compound & symmetry & case & observed & method & remark & result \\
\hline
tetragonal Ir2Ni4In2C & P4/mmm, no. 123 & - & - & DFT (LDA) & - & formation energy per atom -0.08 eV/atom \\
tetragonal CrPd12Sn3 & P4/mmm, no. 123 & - & - & SevenNet-l3i5 (machine-learned potential) & - & shear modulus (VRH average) 47.44 GPa; Young's modulus (Voigt–Reuss–Hill average) 128.9 GPa; single-crystal elastic constant C11 196.1 GPa; single-crystal elastic constant C12 130.7 GPa; single-crystal elastic constant C13 131.6 GPa; single-crystal elastic constant C33 191.8 GPa \\
tetragonal Mn3FePt4 & P4/mmm, no. 123 & - & - & DFT-r2SCAN & not the ground state & formation energy per atom -0.58 eV/atom \\
rhombohedral CaTl2Se2O8 & R-3m, no. 166 & - & - & HISS+SOC & - & conduction-band effective mass 1.18 m0 \\
monoclinic Cd4ZnSeTe4 & Cm, no. 8 & - & - & PET-MAD-S 1.6 (machine-learned potential) & - & bulk modulus B0 41 GPa \\
trigonal K2SrPbGe2O7 & P3, no. 143 & - & - & WC & doubtful: it includes the strain energy of another functional's geometry & formation energy per atom -1.83 eV/atom \\
tetragonal Ti4Al & I4/mmm, no. 139 & - & - & DFT-r2SCAN & - & computed E_gap 0.00 eV \\
trigonal MoRuIrO6 & P3m1, no. 156 & -1.2% isotropic strain within the (0001) plane & - & PET-OMat-S (machine-learned potential) & - & atomic volume 9.8 A^3/atom \\
trigonal Hf2Sn2SSe7 & P3m1, no. 156 & - & - & rev-vdW-DF2 & - & directionally averaged hole effective mass (harmonic mean) 0.294 m0 \\
monoclinic PdPt2AsTe & P21/m, no. 11 & - & - & DFT-r2SCAN & - & electronic DOS in a window of about ±0.2 eV centered on the Fermi energy 0.453 states/eV per atom \\
cubic NaBaTiBiO6 & F-43m, no. 216 & - & - & DFT-PBEsol & - & shear modulus (VRH average) 80.01 GPa; Young's modulus (Voigt–Reuss–Hill average) 203.4 GPa; single-crystal elastic constant C11 292.3 GPa; single-crystal elastic constant C12 76.26 GPa; single-crystal elastic constant C44 65.34 GPa \\
cubic PuRh2 & Fd-3m, no. 227 & - & - & PET-OMat-S (machine-learned potential) & - & lowest zone-centre optic mode frequency (negative when imaginary) 46.86 cm^-1 \\
orthorhombic ZnP2 & Pna21, no. 33 & 10 GPa & ZnP2 (P43212) at ambient pressure: volume = 19.82 Å³/atom (diffraction) & DFT-r2SCAN & - & atomic volume 17.7 A^3/atom \\
LiS & P63/mmc & - & - & vdW-DF3-opt1 & - & conduction-band effective mass 0.51 m0 \\
orthorhombic PbGe2SSe2 & Imm2, no. 44 & - & - & LAK & - & computed E_gap 1.08 eV \\
MgCo6As4 & P-6m2 & - & - & BEEF-vdW & - & atomic volume 13.1 A^3/atom \\